When Hf2TiSe4S2 in P-1 is calculated with HSE03, the harmonic mean of the directional hole effective masses is 0.305 m_e.
When MgCu2SiSeTe3 in Cm (+0.75% biaxial strain in the (001) plane) is calculated with PET-MAD-S 1.6 (machine-learned potential), the lowest zone-center optical phonon frequency (negative if imaginary) is 55.30 1/cm.
We ran DD-RSH-CAM on Li4NF in R-3m and found that its calculated energy band gap is 2.8 eV.
When Ga₂AlAsS₃ in Cm, no. 8 is calculated with r²SCAN, the formation energy per atom is -0.8 eV per atom.
We ran PET-OMAD-S (machine-learned potential) on Cu₂As in Fm3̄m, no. 225 (remark: without LO-TO splitting) and found that its ω_max(Γ) is 213 1/cm.
We ran PBEsol on Mg₂CdZn₂O₅ in Imm2, no. 44 and found that its bulk modulus K is 126 GPa.
When SiGe in P2₁, no. 4 (uniaxial [100] strain of -2%) is calculated with r²SCAN, the strain energy is 4.724 meV atom⁻¹ and the uniaxial stress (+ tensile, − compressive) is -3.884 GPa.
When TiTa₃ in P4/mmm, no. 123 is calculated with PBEsol, the unit cell dimension a is 4.617 Å, the unit cell dimension c is 3.250 Å, the calculated density is 14.16 g/cm³ and the mean nearest-neighbour distance is 2.823 Å.
When Mg₂Hg₂ZnS₅ in R3m, no. 160 is calculated with PBEsol, the harmonic mean of the directional hole effective masses is 0.334 m_e, the Voigt–Reuss–Hill shear modulus is 18.22 GPa, the Young's modulus (Voigt–Reuss–Hill average) is 49.72 GPa, the elastic stiffness c11 is 91.26 GPa and the elastic stiffness c12 is 49.20 GPa.
We ran HSE12s on Ir₂Si₃Ge in Pm, no. 6 and found that its calculated energy band gap is 0.0 eV.
When chalcopyrite CuBSe₂ in I4̄2d, no. 122 (-3% (100) biaxial strain) is calculated with PET-OMat-S (machine-learned potential), the volume is 17 A^3/atom.
When monocalcium aluminate (CaAl₂O₄) in P2₁/m, no. 11 (uniaxial [100] strain of +2.4%) is calculated with r²SCAN, the longest O–X distance (X = first-shell neighbor) is 2.024 Å and the mean lateral strain ε_lat is -0.391 %.
We ran MACE-MPA-0 (machine-learned potential) on AgCd₂GaSe₂S₂ in Fmm2, no. 42 and found that its volume is 26 A^3/atom.
When K₂InH₅ in P4/mmm, no. 123 is calculated with N12, the bulk modulus K is 17 GPa.
We ran MS-B86bl on Cd₂HgMgSe₄ in Pmm2, no. 25 and found that its calculated direct gap Eg,dir is 0.752 eV.
Measurements on unstrained ZrN (Fm-3m) find a band gap of 0 eV (a metal, no gap). When rock-salt ZrN in Fm-3m (+4.5% shear strain between [001] and [110]) is calculated with HISS, the calculated energy band gap is 0.0 eV.
We ran r²SCAN on KAgO₂ in C2/c, no. 15 (+1% (001) biaxial strain) and found that its lowest zone-center optical phonon frequency (negative if imaginary) is 96.50 1/cm, its average high-frequency dielectric constant is 3.724 and its isotropically averaged refractive index n(λ → ∞) is 1.930.
When Mo₄Al₃Pt in Fmm2, no. 42 is calculated with LDA, the D(E) averaged from about 0.2 eV below to about 0.2 eV above EF is 0.578 states/eV per atom.
When CdPb₂Se₃ in P3̄m1, no. 164 is calculated with HSE06, the elastic Debye temperature θD is 187.2 K.
We ran rVV10 on TiSn₂Se₆ in C2/m, no. 12 (-3.6% strain along [010], no Poisson relaxation) and found that its D(E) averaged from about 0.2 eV below to about 0.2 eV above EF is 0.360 states/eV per atom, its strain energy is 9.360 meV atom⁻¹ and its uniaxial stress (+ tensile, − compressive) is -3.252 GPa.
When cubic antiperovskite Ca₃AuN (+2.4% strain along [001], no Poisson relaxation) is calculated with r²SCAN, the D(E) averaged from about 0.2 eV below to about 0.2 eV above EF is 0.510 states/eV per atom, the strain energy is 4.479 meV atom⁻¹ and the uniaxial stress (+ tensile, − compressive) is 2.545 GPa.
When AgPS in Pnma (at 1.5 GPa) is calculated with HSE06, the calculated energy band gap is 0.9 eV.
We ran N12 on MgTi2Cr in P4/mmm and found that its volume is 17 A^3/atom.
We ran EV93 on FrCs₂ScF₆ in I4/m, no. 87 and found that its average high-frequency dielectric constant is 2.283, its isotropically averaged refractive index n(λ → ∞) is 1.511 and its refractive index difference ne − no is 0.015.